Simulation summary

We ran r²SCAN on PaUSbN2 [I4mm] and found that its V/N is 19.2 Å3/atom. We ran r2SCAN+rVV10 on Ni11Ge2Te4 [P4mm] and found that its mean Bader atomic volume of nickel is 11.3 Å^3, its mean Bader atomic volume of germanium is 12.6 Å^3 and its mean Bader atomic volume of tellurium is 26.6 Å^3. We ran r2SCAN+U on BaCaMn2O5 [P4/mmm] and found that its Pugh ratio (K/G) is 1.57, its compressional wave velocity is 6.86 km s⁻¹, its transverse elastic wave velocity vt is 4.03 km s⁻¹, its average elastic wave velocity vm is 4.46 km s⁻¹, its θ_Debye is 573 K and its minimum lattice thermal conductivity is 1.5 W/m-K. When VCrCoIr [Pmmm] is calculated with r²SCAN, the elastic tensor component C44 is 127 GPa, the elastic tensor component C55 is 152 GPa and the elastic tensor component C66 is 145 GPa. We ran r²SCAN on Y2PdAgGa4 [Amm2] and found that its bulk modulus K is 97 GPa. As measured, Rb (Im-3m) has a volume of 88.56 Å³/atom (90 K, diffraction). We ran r²SCAN on rubidium (Rb) [Im-3m] and found that its V/N is 94.8 Å3/atom. We ran r2SCAN+rVV10 on C7H7NO4 [Pna21] and found that its shortest H–O bond length is 0.98 Å, its shortest C–H bond length is 1.08 Å, its shortest O–N bond length is 1.23 Å, its shortest C–O bond length is 1.36 Å and its minimum C–C interatomic distance is 1.38 Å. When CuAu5Si [P4/mmm] is calculated with r²SCAN, the imaginary part of the dielectric constant due to interband transitions at 0.5 eV is 98, the imaginary part of the dielectric constant due to interband transitions at 0.75 eV is 42, the imaginary part of the dielectric constant due to interband transitions at 1 eV is 26, the imaginary part of the dielectric constant due to interband transitions at 1.25 eV is 20, the imaginary part of the dielectric constant due to interband transitions at 1.5 eV is 20 and the imaginary part of the dielectric constant due to interband transitions at 2 eV is 9.5. When Ta2Mo3 [P4/mmm] is calculated with r²SCAN, the imaginary part of the dielectric constant due to interband transitions at 0.5 eV is 44, the imaginary part of the dielectric constant due to interband transitions at 0.75 eV is 32, the imaginary part of the dielectric constant due to interband transitions at 1 eV is 29, the imaginary part of the dielectric constant due to interband transitions at 1.25 eV is 33, the imaginary part of the dielectric constant due to interband transitions at 1.5 eV is 27 and the imaginary part of the dielectric constant due to interband transitions at 2 eV is 20. We ran HSE06 on Ba2TiGe2O8 [P4bm] and found that its calculated E_gap is 5.61 eV. We ran r2SCAN+rVV10 on KHgSbS3 [C2/c] and found that its elastic tensor component C46 is -0.1 GPa. When WMo2Al [Ama2] is calculated with r²SCAN (remark: metallic, and in good metals electrons carry most of the heat), the electronic thermal conductivity from the Wiedemann–Franz law at 300 K is 30 W/m-K, the Pugh ratio (K/G) is 1.79, the compressional wave velocity is 6.25 km s⁻¹, the transverse elastic wave velocity vt is 3.53 km s⁻¹, the average elastic wave velocity vm is 3.93 km s⁻¹, the θ_Debye is 472 K and the minimum lattice thermal conductivity is 1.2 W/m-K. When CoGa2Se4 [P-3m1] is calculated with r2SCAN+rVV10, the bulk modulus K is 42 GPa. When MgHf4InN2 [P-6m2] is calculated with r²SCAN, the Hf 5d PDOS at EF (states/eV/Hf atom) is 0.67, the In 5s PDOS at EF (states/eV/In atom) is 0.023, the In 5p PDOS at EF (states/eV/In atom) is 0.16 and the N 2p PDOS at EF (states/eV/N atom) is 0.064. When NaIrCdH6 [F-43m] is calculated with r²SCAN, the mean Bader atomic volume of sodium is 8.1 Å^3, the mean Bader atomic volume of iridium is 18.1 Å^3, the mean Bader atomic volume of cadmium is 16.6 Å^3 and the mean Bader atomic volume of hydrogen is 6.9 Å^3. When molybdenum (Mo) is calculated with r²SCAN, the DOS(EF) is 0.55 per eV per atom. When Cs2CeGe3O9 [P63/m] is calculated with r2SCAN + spin-orbit coupling, the r2SCAN-calculated gap including spin-orbit effects is 2.54 eV. When LiAgSb2Se4 [P2/m] is calculated with r²SCAN, the valence-band separation Ev1 − Ev2 is 0.68 eV. When Ba2HfTiS6 [Fm-3m] is calculated with r2SCAN + spin-orbit coupling, the SOC-induced split-off energy of the valence band is 0.047 eV, the VB spin splitting is 0.00 meV, the linear-in-k valence-band spin-splitting parameter is 0.00 eV Å, the conduction-band spin-orbit splitting ΔSO is 0.075 eV and the magnitude of the conduction-band spin splitting is 0.00 meV. We ran r2SCAN+U shifted to the HSE06 gap on Li4NiPd3O8 [C2/m] and found that its principal refractive index at 589 nm (axis inclined 16° to c) is 2.69, its refractive index at 589 nm for light polarized along b is 2.89 and its refractive index at 589 nm in a direction 45° from the a axis is 3.72. When Ba3Mg2In7 [R-3m] is calculated with r²SCAN, the bulk modulus K is 38 GPa. When CaSi2O5 [P-1] is calculated with r²SCAN, the elastic tensor component C45 is 6.4 GPa, the elastic tensor component C46 is -14.5 GPa and the elastic tensor component C56 is -1.1 GPa. We ran r2SCAN+rVV10 on Ba4Ir2CuZn [P-6m2] and found that its bulk modulus K is 24 GPa. When ErTmO2Se [P21/m] is calculated with r²SCAN, the valence-band separation Ev1 − Ev2 is 0.10 eV. We ran r²SCAN on Y2RuSn [P4/mmm] and found that its enthalpy of formation is -0.56 eV atom⁻¹. When C19H14F3N3 [P-1] is calculated with r2SCAN+rVV10 shifted to the HSE06 gap, the calculated blueshift of the absorption onset from the bandgap is 0.05 eV, the E_onset (direct absorption, α = 10/μm) is 2.91 eV, the direct contribution to the absorption coefficient at 589 nm is 0.00 per μm and the ideal solar conversion efficiency of a 0.5 micron thick PV cell without phonon-assisted absorption is 5.6 %. When MoBr6 [R-3] is calculated with r2SCAN+rVV10, the shortest Mo–Br bond length is 2.46 Å. When brannerite-type zinc metavanadate is calculated with r²SCAN, the average Bader charge of Zn is 1.46 e, the average Bader charge of V is 2.32 e and the average Bader charge of O is -1.02 e. We ran r2SCAN+U on RbNa2Fe3(P2O7)2Cl [C2/c] and found that its occupation n_2p per O atom is 5.1, its centroid of the occupied O 2p PDOS (E_VBM = 0) is -4.48 eV, its occupation n_3p per Cl atom is 5.7 and its centroid of the occupied Cl 3p PDOS (E_VBM = 0) is -3.16 eV. When SrCaB12 [P4/mmm] is calculated with r²SCAN, the imaginary part of the dielectric constant due to interband transitions at 3 eV is 6.6 and the imaginary part of the dielectric constant due to interband transitions at 5 eV is 7.8. We ran HSE06 on In3SbSe2 [I4/mmm] and found that its calculated E_gap is 0.00 eV. When RbTlCuBr4 [P-1] is calculated with r2SCAN+rVV10, the V/N is 31.2 Å3/atom.